Calculated properties

Calculations on La2MnO6Ti in Fm-3m, cubic with LDA yield an electronic DOS in a window of about ±0.2 eV centered on the Fermi energy of 0.291 states/eV per atom, a spin polarization near the Fermi level of -97.26 % and a maximum site-projected spin moment of 1.193 μ_B.
With LDA, we obtain for Co in Im-3m, cubic an electronic DOS in a window of about ±0.2 eV centered on the Fermi energy of 1.563 states/eV per atom, an average Fermi velocity of 2.919 10⁵ m/s, a spin polarization near the Fermi level of -79.23 % and a maximum site-projected spin moment of 1.603 μ_B. Experiment gives Co (Im-3m) an ordered moment of 1.7 μB (film, for Co).
Calculations on Na2ScBiSb in P4/nmm (+2.4% biaxial strain in the (001) plane) with PBE yield an electronic DOS in a window of about ±0.2 eV centered on the Fermi energy of 0.862 states/eV per atom.
Calculations on MoN2V in P-3m1, trigonal with PBE+SOC yield an electronic DOS in a window of about ±0.2 eV centered on the Fermi energy of 0.489 states/eV per atom.
Calculations on NbO6Sr2Zr in P4/mmm, tetragonal (P = 16 GPa) with r²SCAN yield an electronic DOS in a window of about ±0.2 eV centered on the Fermi energy of 0.200 states/eV per atom.
With PBEsol, we obtain for YSc3As4 in R-3m an electronic DOS in a window of about ±0.2 eV centered on the Fermi energy of 0.137 states/eV per atom.
With rSCAN, we obtain for Cu in Im-3m, cubic (P = 9 GPa) an electronic DOS in a window of about ±0.2 eV centered on the Fermi energy of 0.279 states/eV per atom and an average Fermi velocity of 11.66 10⁵ m/s.
With AM05, we obtain for RuCo in Pm an electronic DOS in a window of about ±0.2 eV centered on the Fermi energy of 1.359 states/eV per atom, a spin polarization near the Fermi level of -9.59 % and a maximum site-projected spin moment of 1.397 μ_B.
Calculations on MoO5W in I4mm, tetragonal with PBE yield an electronic DOS in a window of about ±0.2 eV centered on the Fermi energy of 0.414 states/eV per atom.
With PBE+D3(BJ), we obtain for AlGaSe2Te in R3m, rhombohedral an electronic DOS in a window of about ±0.2 eV centered on the Fermi energy of 0.249 states/eV per atom.
With LDA, we obtain for Ge2W in I4/mmm, tetragonal an electronic DOS in a window of about ±0.2 eV centered on the Fermi energy of 0.315 states/eV per atom and an average Fermi velocity of 4.612 10⁵ m/s.
Calculations on CdHgSTe in P4/mmm with r²SCAN yield an electronic DOS in a window of about ±0.2 eV centered on the Fermi energy of 0.210 states/eV per atom and an average Fermi velocity of 8.227 10⁵ m/s.
With r2SCAN+rVV10, we obtain for Pd4GeSi3 in Pm an electronic DOS in a window of about ±0.2 eV centered on the Fermi energy of 0.261 states/eV per atom.
Calculations on Co2NiPdPt2 in C2/m, monoclinic with PBE yield an electronic DOS in a window of about ±0.2 eV centered on the Fermi energy of 1.095 states/eV per atom, a spin polarization near the Fermi level of -59.91 % and a maximum site-projected spin moment of 1.938 μ_B.
With WC, we obtain for FeMn in Pm-3m, cubic an electronic DOS in a window of about ±0.2 eV centered on the Fermi energy of 1.126 states/eV per atom, an average Fermi velocity of 3.103 10⁵ m/s, a spin polarization near the Fermi level of 53.90 % and a maximum site-projected spin moment of 1.623 μ_B.
With PBE, we obtain for C2ScTlZn in P-4m2, tetragonal (remark: doubtful) an electronic DOS in a window of about ±0.2 eV centered on the Fermi energy of 0.235 states/eV per atom.